PET-OMat-S (machine-learned potential) gives MoSeO4 (P2/m) (under an applied pressure of 2.5 GPa) an average volume per atom of 11.8 Å^3/atom.

As measured, TiC (Fm-3m) has a volume of 10.13 Å³/atom (diffraction). PBEsol gives titanium monocarbide (TiC) (P6_3/mmc) an average volume per atom of 11.8 Å^3/atom.

PET-MAD-S 1.6 (machine-learned potential) gives Ti7HfSi8 (Pm) an average volume per atom of 15.1 Å^3/atom.

r2SCAN gives Zn5Mg2O7 (R3m) (under an applied pressure of 8 GPa) an average volume per atom of 11.3 Å^3/atom.

PET-OMat-S (machine-learned potential) predicts that CoMnO3 (R-3) (-3% uniaxial strain along [0001]) has an average volume per atom of 10.0 Å^3/atom.

r2SCAN gives Al2PAs (P3m1) ((0001)-plane biaxial strain: +1%) an average volume per atom of 22.0 Å^3/atom.

As measured, PbZrO3 (Pbam) has a volume of 14.27 Å³/atom (100 K, diffraction). WC predicts that lead zirconium oxide (PbZrO3) (P4mm) has an average volume per atom of 14.4 Å^3/atom.

PBEsol gives TiHf2CN2 (Imm2) ((001)-plane biaxial strain: +1.5%) an average volume per atom of 11.3 Å^3/atom.